DFT results

Ga4Sb3Bi (P-43m, #215), +0.8% biaxial strain parallel to (001) by PET-OMAD-S (machine-learned potential) -> volume per atom 29 Å³/atom
Mn2Zn2OF6 (Fd-3m, #227) by PBE+U -> volume per atom 12 Å³/atom
Si4Ge3C (P-43m, #215), +1.5% biaxial strain parallel to (001) by PET-MAD-S 1.6 (machine-learned potential) -> volume per atom 18 Å³/atom
CsCl-type TlBr (Pm-3m) by MACE-MPA-0 (machine-learned potential) -> volume per atom 34 Å³/atom [experiment: volume 31.52 Å³/atom (diffraction)]
tetragonal ruthenium sesquisilicide by GGA-PBE -> volume per atom 14 Å³/atom [experiment: volume 13.47 Å³/atom (diffraction)]
lithium (Fm-3m, #225), +3% biaxial strain parallel to (111) by MS2 -> volume per atom 21 Å³/atom [experiment: unstrained Li (Fm-3m): volume 21.35 Å³/atom (diffraction)]
GeSiO4 (I-4), +1.2% biaxial strain in the (110) plane by GGA-PBEsol -> volume per atom 16 Å³/atom
HfZrNiP (Pm, #6) by LDA -> volume per atom 16 Å³/atom
Na2CrNiO4 (Imma) by PBE+U -> volume per atom 10 Å³/atom
ZrS2 (P42/nmc) by r²SCAN -> volume per atom 21 Å³/atom
Ni3AgAl4 (Cmmm, #65), -1.5% biaxial strain parallel to (001) by CHGNet 0.3.0 (machine-learned potential) -> volume per atom 13 Å³/atom
cubic perovskite CaSnO3 (Pm-3m), at 2.5 GPa by SevenNet-l3i5 (machine-learned potential) -> volume per atom 13 Å³/atom [experiment: CaSnO3 (Pm-3m) at ambient pressure: volume 10.97 Å³/atom (diffraction)]
YPtIn (P-62m, #189) by LDA -> volume per atom 21 Å³/atom
Si4GeSn3 (Cm) by PET-OMat-S (machine-learned potential) -> volume per atom 26 Å³/atom
SnMoS4 (Imma, #74) by GGA-PBE -> volume per atom 23 Å³/atom
TiSi2O6 (C222, #21) by optB88-vdW -> volume per atom 16 Å³/atom
iron(II) oxide (R-3m, #166) by GGA-PBEsol -> volume per atom 9 Å³/atom [experiment: volume 10.05 Å³/atom (10 K, diffraction)]
IrCoSi2 (P2_1, #4) by PET-OMAD-S (machine-learned potential) -> volume per atom 12 Å³/atom
Hf3ZrN4 (C2/m, #12), +1.5% axial strain in the [010] direction by PET-OMat-S (machine-learned potential) -> volume per atom 12 Å³/atom
AlB7N8 (Imm2, #44) by PBE+D3(BJ) -> volume per atom 9 Å³/atom
spinel cadmium chromite (Fd-3m, #227), magnetic ordering: ferromagnetic by GGA-PBEsol -> volume per atom 11 Å³/atom [experiment: CdCr2O4 (Fd-3m): volume 11.34 Å³/atom (diffraction)]
MnNb2O6 (P42/mnm) by GGA-PBEsol -> volume per atom 11 Å³/atom [experiment: MnNb2O6 (Pbcn): volume 11.73 Å³/atom (diffraction)]
Ti4Si3Ge (P2/m, #10), under 5 GPa pressure by GGA-PBEsol -> volume per atom 14 Å³/atom
Fe2VAs3 (Pm, #6) by GGA-PBE -> volume per atom 14 Å³/atom
Pb2CuTeO6 (Fm-3m, #225) by MACE-MPA-0 (machine-learned potential) (remark: doubtful: it relaxed to a cell whose proportions differ from the given one's by over 8%) -> volume per atom 14 Å³/atom
Ge2Ga2Te5 (P-3m1, #164) by rev-vdW-DF2 -> volume per atom 27 Å³/atom
SnC (P63mc) by GGA-PBEsol -> volume per atom 16 Å³/atom
AsAl2BN4 (Pm, #6), +0.75% biaxial strain parallel to (001) by PET-OMat-S (machine-learned potential) -> volume per atom 10 Å³/atom
TiSiO4 (I41md), at 3 GPa by rigid-ion Morse (force field) -> volume per atom 9 Å³/atom
open-framework silicon (Si24), +1.5% biaxial strain parallel to (100) by SevenNet-0 (machine-learned potential) -> volume per atom 22 Å³/atom [experiment: unstrained Si (Fd-3m): volume 20.02 Å³/atom (diffraction)]
B5P3N2 (R3m, #160) by LDA -> volume per atom 9 Å³/atom
BaTaO3 (Pm-3m, #221), +1% biaxial strain parallel to (111) by r2SCAN+rVV10 -> volume per atom 14 Å³/atom